{"formula": "TiMo3N4", "sg": "P-6m2", "case": "uniaxial strain ε = -0.8% along [11-20]", "xc": "PBEsol", "mean atomic volume [Å³/atom]": 9.7}
{"formula": "TiTa", "sg": "P-6m2", "xc": "PBE", "unit cell dimension a [angstrom]": 2.927, "c-axis lattice parameter [angstrom]": 4.856, "crystal density [g/cc]": 10.54, "average nearest-neighbor distance [angstrom]": 2.927, "minimum Ti–neighbor distance d_min [angstrom]": 2.927}
{"formula": "WMoS2Se2", "sg": "P-6m2", "xc": "GW (G₀W₀@PBE)", "calculated band gap [eV]": 1.23, "expt.": "WMoS2Se2 (alloy, P63/mmc): optical gap = 1.74 eV (nanostructure, UV-Vis absorbance)"}
{"formula": "BaSr2Nb3O9", "sg": "P4/mmm", "case": "under biaxial strain of +2.4% in the (110) plane, other dimensions fixed", "xc": "PBE", "remark": "doubtful", "strain energy E_s [meV atom⁻¹]": 18.15}
{"formula": "MgLaLuO4", "sg": "I4mm", "case": "external pressure of 9 GPa", "xc": "PBE", "calculated lowest direct bandgap [eV]": 2.947}
{"formula": "V2AgF8", "sg": "P2_1/c", "xc": "PBE+U", "unit cell dimension a [angstrom]": 5.934, "b [angstrom]": 12.07, "c-axis lattice parameter [angstrom]": 5.368, "∠(a, c) of the conventional cell [degrees]": 115.7}
{"formula": "ScBN2", "sg": "P-6m2", "case": "lattice parameters set to AlBN2 values", "xc": "rev-vdW-DF2", "DOS near E_F (about ±0.2 eV) [states/eV per atom]": 0.399, "average v_F [10⁵ m/s]": 2.593}
{"formula": "InGaAl2P4", "sg": "P-4m2", "xc": "PET-MAD-S 1.6 (machine-learned potential)", "formation energy per atom [eV atom⁻¹]": -0.58}
{"formula": "K2MnPI", "sg": "Ima2", "case": "no spin", "xc": "PBE", "unit cell dimension a [angstrom]": 6.060, "b [angstrom]": 7.180, "c-axis lattice parameter [angstrom]": 13.96, "crystal density [g/cc]": 3.183, "average nearest-neighbor distance [angstrom]": 2.727}
{"formula": "Pb2ZrTiO6 (PZT 50/50)", "sg": "I4/m", "xc": "HSE06", "calculated lowest direct bandgap [eV]": 3.655}
{"formula": "W3MoSe6Te2", "sg": "Pm", "case": "-0.8% biaxial strain parallel to (001)", "xc": "PBE", "directionally averaged hole effective mass (harmonic mean) [m_0]": 1.020}
{"formula": "GeSi5C6", "sg": "P3m1", "case": "under biaxial strain of -4.5% in the (0001) plane, other dimensions fixed", "xc": "HSE06@PBE", "calculated band gap [eV]": 2.29}